First-principles data

## Fe2V4O13 [P-4]
r²SCAN+U results
mass density: 2.13 g/cm^3
lab value: Fe2V4O13 (phase not stated): density 3.12 g/cm³ (crystalline phase)

## LaIrGa [P-62m], spin-restricted
r2SCAN results
B_0: 68 GPa

## KLa(CO3)2 [R-3]
r²SCAN+rVV10 results
mass density: 3.30 g/cm^3
cohesive energy E_c: 6.06 eV atom⁻¹

## LiMnO2 [P1]
r2SCAN results
largest atom-resolved magnetic moment: 3.31 Bohr magnetons
saturation magnetisation μ_0M_s: 0.26 T
magnetic energy difference ΔE = E_other − E_FM (lowest-energy other order): -22 meV per magnetic atom
lab value: LiMnO2 (Pmmn): ordered moment 3.69 μB (for Mn, at 11 K, by neutron diffraction, on a powder)

## KFeSiO4 [P63]
r²SCAN+U results
atomic volume: 15 Å³ per atom

## Sr2CoO3F [P4/nmm]
r2SCAN results
largest atom-resolved magnetic moment: 2.70 Bohr magnetons
saturation magnetisation μ_0M_s: 0.00 T
magnetic energy difference ΔE = E_other − E_FM (lowest-energy other order): -71 meV per magnetic atom
lab value: Sr2CoO3F (alloy, I4/mmm): ordered moment 3.18 μB (for Co, 3 K, neutron powder diffraction)

## K2PbS3 [Cmc21]
r²SCAN+rVV10 results
magnetic moment: 0.0 μB/atom

## Ni4Fe4Ge3O16 [Pm]
r2SCAN results
mass density: 5.54 g/cm^3
ΔE vs. competing phases: 55 meV atom⁻¹
cohesive energy E_c: 5.05 eV atom⁻¹

## Li2BaSnS4 [I-42m], start: r²SCAN
G₀W₀@r²SCAN results
lowest direct r2SCAN+G0W0 bandgap: 4.33 eV
minimum direct gap minus fundamental gap from G0W0 on top of r2SCAN: 0.00 eV
lab value: band gap 3.07 eV (powder)

## GdAgSn2 [P4/mmm]
r2SCAN results
formation enthalpy: -0.4 eV atom⁻¹

## Li3Cu5S5 [P3m1]
r2SCAN results
formation enthalpy: -0.7 eV atom⁻¹

## BC3 [R-3m]
r²SCAN+rVV10 results
atomic volume: 10 Å³ per atom

## beta-Be3N2
r²SCANh results
atomic volume: 7 Å³ per atom
lab value: Be3N2 (Ia-3): volume 6.75 Å³/atom (diffraction)

## Ag2ZrSe3 [C2/m]
r2SCAN results
magnetic moment: 0.0 μB/atom

## NaYGeO4 [Pnma]
r2SCAN results
mass density: 4.27 g/cm^3
ΔE vs. competing phases: -39 meV atom⁻¹
cohesive energy E_c: 5.61 eV atom⁻¹
lab value: NaYGeO4 (γ-Ca2SiO4 type, Pna21): density 4.15 g/cm³ (single crystal, X-ray density, X-ray diffraction)

## MoNi2P3 [P-6m2]
r2SCAN results
atomic volume: 13 Å³ per atom

## GdBiI5Br [P-1]
r²SCAN+rVV10 results
remark: the magnetic order is undecided
largest atom-resolved magnetic moment: 6.98 Bohr magnetons
saturation magnetisation μ_0M_s: 0.24 T
magnetic energy difference ΔE = E_other − E_FM (lowest-energy other order): 0.0 meV per magnetic atom

## ZrCu4In [F-43m]
r2SCAN results
atomic volume: 15 Å³ per atom

## K2Ni2(SeO3)3 [R3m]
r²SCAN+U results
mass density: 4.20 g/cm^3
ΔE vs. competing phases: 5 meV atom⁻¹

## MgFe2TeCl4 [C2]
r²SCAN+U results
mass density: 3.57 g/cm^3
ΔE vs. competing phases: 62 meV atom⁻¹

## Mn2(SO4)3 [P212121]
r²SCAN+U results
modulus of elasticity in shear: 32.3 GPa
modulus of elasticity: 76 GPa

## K2MoTeF5 [P-1]
r²SCAN+U results
magnetic moment: 0.0 μB/atom

## CoF2 [P-3m1]
r²SCAN+U results
remark: the magnetic order is undecided
magnetic moment: 1.0 μB/atom

## CaCr2O4 [Fd-3m]
PBE results
largest atom-resolved magnetic moment: 2.38 Bohr magnetons
saturation magnetisation μ_0M_s: 0.00 T
magnetic energy difference ΔE = E_other − E_FM (lowest-energy other order): -13 meV per magnetic atom
lab value: CaCr2O4 (Pnma): ordered moment 2.88 μB (for Cr, 1.5 K, neutron powder diffraction)

## YSe2 [P21/c]
r2SCAN results
magnetic moment: 0.0 μB/atom

## NaFeCrO5 [P21]
r²SCAN+U results
magnetic moment: 0.0 μB/atom

## bonaccordite (Ni2FeO2(BO3))
r²SCAN+U results
atomic volume: 9 Å³ per atom
lab value: volume 9.38 Å³/atom (diffraction)

## BiUTe [P4/nmm]
r²SCAN+rVV10 results
mass density: 10.41 g/cm^3
ΔE vs. competing phases: -121 meV atom⁻¹
cohesive energy E_c: 4.50 eV atom⁻¹
total density of states (TDOS) at E_F: 0.56 per eV per atom

## SbSeBr [Pnma]
r²SCAN+D4 results
atomic volume: 29 Å³ per atom

## ScBe3As3 [P63/mmc]
r²SCAN+rVV10 results
magnetic moment: 0.0 μB/atom

## BeCN2 [Cm]
r²SCAN+rVV10 results
calculated minimum direct energy gap: 4.83 eV

## TiCrC2 [P63/mmc]
r2SCAN results
atomic volume: 9 Å³ per atom